Within GGA-PBEsol, ordered Sr0.5Ca0.5IrFeSn2 [C222] (remark: not the ground state) is found to have a total magnetic moment per atom of 0.4 μB/atom.
Ba2LaRuO6 [R-3] was studied in WC (remark: not the ground state), where its total magnetic moment per atom equals 0.3 μB/atom.
Fe3Ni2 [I4/mmm] was studied in GGA-PBEsol, where its total magnetic moment per atom equals 1.7 μB/atom. Experiment gives Fe0.6Ni0.4 (alloy, Fm-3m) a saturation moment per atom of 1.673 μB (5 K, SQUID magnetometry).
Within optB88-vdW, Mn3CuN [P-4m2] is found to have a total magnetic moment per atom of 0.0 μB/atom.
zircon-type GdAsO4 was studied in r²SCAN, where its total magnetic moment per atom equals 1.2 μB/atom.
Fe3PtB2 [Fmm2] was studied in r²SCAN, where its total magnetic moment per atom equals 1.3 μB/atom.
Within HISS, Rb2MnCl4 [I4/mmm] is found to have a total magnetic moment per atom of 0.0 μB/atom.
LaNiMnGe2 [F222] was studied in LDA, where its total magnetic moment per atom equals 0.6 μB/atom.